compound & symmetry & experimental value & theory & remark & calculated minimum direct band gap [eV] \\
\hline
monoclinic In1 Te1 & C2/m & In1 Te1 (tetragonal TlSe-type, I4/mcm): band gap 0.4 eV (77 K, scanning tunnelling spectroscopy) & PW91 & doubtful: the gap is so narrow that the bands may be crossed or inverted & 0.223 \\
rhombohedral Ge1 S1 Se1 Sn1 & R3m & - & DFT-r2SCAN & - & 0.447 \\